Calculated properties

Sm-Rh-In compound SmRhIn2 (space group Cmcm, #63)
functional: DFT (r2SCAN)
volume: 22.1 Å³ per atom
experiment: volume = 21.79 Å³/atom (diffraction)

PdGeTeO6 (space group P-31c, #163)
functional: DFT (r2SCAN)
volume: 11.4 Å³ per atom

zirconium titanate (ZrTiO4) (space group P1, #1)
functional: DFT (r2SCAN)
volume: 11.0 Å³ per atom

Mg6Rh2Cu (space group P42/mnm)
functional: DFT (r2SCAN)
volume: 16.8 Å³ per atom

Fe-Ir-Ga compound Fe5Ir6Ga (space group Cmmm, #65)
functional: DFT (r2SCAN)
volume: 13.5 Å³ per atom

rubidium yttrium titanium selenide (Rb2Y2TiSe6) (space group C2/m, #12)
functional: r²SCAN+rVV10
volume: 30.3 Å³ per atom

Sr2Zn4SnGe3 (space group P-4m2)
functional: DFT (r2SCAN)
volume: 21.2 Å³ per atom

Ba3Sr4In4 (space group Immm)
functional: DFT (r2SCAN)
volume: 42.5 Å³ per atom

CaYCuTe2Se (space group Cmcm, #63)
functional: r²SCAN+rVV10
volume: 25.9 Å³ per atom

Sr(BF4)2 (space group C2/m)
functional: DFT (r2SCAN)
volume: 11.4 Å³ per atom
experiment: Sr(BF4)2 (Pbca): volume = 11.90 Å³/atom (200 K, diffraction)

strontium lead fluoride (SrPbF4) (space group P4/mmm, #123)
functional: DFT (r2SCAN)
volume: 16.7 Å³ per atom

Sr2Sc2Ge2O (space group I4/mmm)
functional: DFT (r2SCAN)
volume: 22.6 Å³ per atom

cesium thallium oxide (CsTl5O8) (space group C2/m, #12)
functional: DFT (r2SCAN)
volume: 16.6 Å³ per atom

sodium palladium hydride (Na3PdH4) (space group Pmn21, #31)
functional: DFT (r2SCAN)
volume: 13.1 Å³ per atom

promethium samarium plutonium nitride (Pm2Sm3PuN6) (space group C2/m, #12)
functional: DFT (r2SCAN)
volume: 16.1 Å³ per atom

Mg-Ru-Pd-Sn compound Mg3Ru2PdSn3 (space group P-62m, #189)
functional: DFT (r2SCAN)
volume: 17.7 Å³ per atom